First-principles data

According to SCAN, Al3InGaAs5 (Pm) has a computed bandgap of 1.1 eV.

At the DFT-PBEsol level, a B-on-Si substitution (B_Si) in MgZnSiO4 (Imma, No. 74) (1 out of 8) shows a total spin magnetic moment of the cell of 1 μB and a maximum local spin moment of 0.082 μB.

At the PBE+D3 level, a neutral vacant S site (Va_S) (4-fold site) in InAlS3 (P63/mmc, No. 194) (calculated in a cell of 30 atoms) shows a computed widest DOS gap near the Fermi level EF of 1.036 eV and a computed HOMO-LUMO gap of 1.036 eV.

According to DFT-PBEsol, CaMnFeAs2(100) (I-4m2, No. 119) (3.8 Å thick layer) has a work function Φ of 4.3 eV.

According to DFT-PBEsol, Ge3CSi4O16 (C2, No. 5) has an effective mass of electrons of 0.68 m_0.

According to DFT-PBE, a neutral vacant O site (Va_O) (site 6 of 6) in Ba2SrTi3O9 (P4mm, No. 99) (pure-element reservoirs, 30-atom supercell) (remark: doubtful: it includes the strain energy of another functional's geometry) has an E_f of 4.9 eV.

According to DFT-PBEsol, ordered Ga0.25Al0.75N (Pm, No. 6) has a static dielectric constant of 9.

At the DFT (LDA) level, cubic CdS(110) (F-43m, No. 216) (10.3 Å thick layer) (remark: doubtful: it includes the strain energy of another functional's geometry) shows a surface energy γ of 0.5 J m⁻².

According to DFT-PBE, Pb2TiSnO6 (I4mm, No. 107) (remark: doubtful) has a shear modulus (VRH average) of 19.26 GPa, a Young's modulus (Voigt–Reuss–Hill average) of 52.68 GPa and an isotropic Poisson ratio (VRH) of 0.368.

According to MACE-MPA-0 (machine-learned potential), AlZrNi2In (Cmmm) has a formation energy of -0.4 eV per atom.

At the optB86b-vdW level, Na3MnCPO7 (P21/m) (remark: doubtful) shows an orientationally averaged effective hole mass (harmonic average) of 2.011 m_0.

According to PBE+D3(BJ), a freestanding sheet of ordered W0.5Mo0.5Se2 (Pmma, No. 51) (3L) has a mean nearest-neighbor separation of 2.530 Å, an out-of-plane distance between the outermost atoms of 16.15 Å and a mean interlayer spacing ⟨d⟩ of 6.393 Å.

At the r2SCAN+rVV10 level, Pt3TeSe5 (P3m1) (remark: doubtful: the average over energy may be far from the value at the Fermi level itself, and can even change the other way) shows a density of states N(E) averaged over approximately EF ± 0.4 eV of 0.222 states/eV per atom.

According to DFT-PBEsol, double perovskite K2AgSbCl6 has a ⟨ε∞⟩ of 4.723, a zero-frequency electronic refractive index (directional average) of 2.173 and an optical birefringence (extraordinary minus ordinary) of 0.000.

At the DFT-PBEsol level, Li2NbBiO6(11-20) (R-3, No. 148) (5.2 Å thick layer) shows an IP of 6.8 eV.

At the DFT-r2SCAN level, a neutral vacant O site (Va_O) (next to 1 Nb and 2 V) in NbVO4 (I41md, No. 109) (pure-element reservoirs, 36-atom supercell) (remark: doubtful: it includes the strain energy of another functional's geometry) shows an E_f of 6.1 eV.

At the DFT-PBE level, the (11-20) surface of ferroelectric LiTaO3 (R3c) (7.8 Å film) shows a surface energy γ of 1.3 J m⁻².

At the DFT-PBE level, SbAs (R3m, No. 160) shows a ρ_calc of 6.094 g/cc, a mean nearest-neighbor separation of 2.757 Å, an average distance between Sb and its 3 nearest neighbours of 2.757 Å and an average distance between As and its 3 nearest neighbours of 2.757 Å. Experimentally, SbAs (hexagonal, R-3m) has a density of 6 g/cm³ (298 K).

At the vdW-DF-C09 level, TiNbCN(11-20) (R3m, No. 160) (6.2 Å thick layer) shows a work function Φ of 3.7 eV.

At the DFT-PBE level, NbMnN(110) (I41md, No. 109) (4.5 Å thick layer) (remark: doubtful) shows a maximum local spin moment of 1.947 μB.

According to HSE06@PBE, Ga2Te5 (I4/m) has a computed bandgap of 1.6 eV. Experimentally, Ga2Te5 (I4/m) has a smallest direct gap of 1.36 eV (film, optical absorption corrected for scattering).

At the DFT-PBE level, Sn2SiC (R3m, No. 160) shows a density of states N(E) averaged over approximately EF ± 0.2 eV of 0.208 states/eV per atom and an average vF of 3.839 10⁵ m/s.

At the DFT-r2SCAN level, the (010) surface of CrNb2CN2 (Imm2) (4.3 Å film) shows a mean nearest-neighbor separation of 2.081 Å, a separation of the film's two opposite outermost atomic planes of 2.665 Å and a smallest interatomic separation of 2.017 Å.

At the DFT-PBEsol level, BaTl2(11-20) (P63/mmc, No. 194) (7.9 Å thick layer) shows a density of states N(E) averaged over approximately EF ± 0.2 eV of 0.958 states/eV per atom.

According to revTPSS, Cu2Sb-type MnAlGe has a density of states N(E) averaged over approximately EF ± 0.4 eV of 0.458 states/eV per atom, a spin polarization ratio near the Fermi energy of -24.84 % and a maximum local spin moment of 1.875 μB. When it is measured, the ordered moment is 1.4 μB (powder, for Mn, neutron diffraction).

According to PW91, CdTe has a mean atomic volume of 36 Å^3/atom. As measured, it has a volume of 34.01 Å³/atom (diffraction).

According to rev-vdW-DF2, an I-on-Te substitution (I_Te) (next to 3 W) in ordered W0.5Mo0.5Te2 (P-6m2, No. 187) (1 out of 16) has a computed widest DOS gap near the Fermi level EF of 0.568 eV and a computed HOMO-LUMO gap of 0.000 eV.

At the DFT (LDA) level, a neutral vacant Hf site (Va_Hf) in HfZrTiN3 (P3m1, No. 156) (calculated in a cell of 24 atoms) shows a density of states N(E) averaged over approximately EF ± 0.4 eV of 0.313 states/eV per atom.

According to DFT (LDA), Ag4WO4 (I4/mmm, No. 139) (remark: doubtful) has an orientationally averaged effective hole mass (harmonic average) of 0.264 m_0.

At the DFT-PBEsol level, CuPt-ordered GaAs0.5Sb0.5(11-20) (R3m, No. 160) (8.3 Å thick layer) shows an IP of 4.8 eV.

According to DFT (LDA), a freestanding sheet of ordered In0.5Ga0.5Se (Cm, No. 8) (3L) has a computed minimum vertical band gap of 0.808 eV.

According to PBE+D3, the (11-20) surface of InGaZnO4 (R3m) (8.4 Å film) has a conduction band minimum below the vacuum level of 4.7 eV.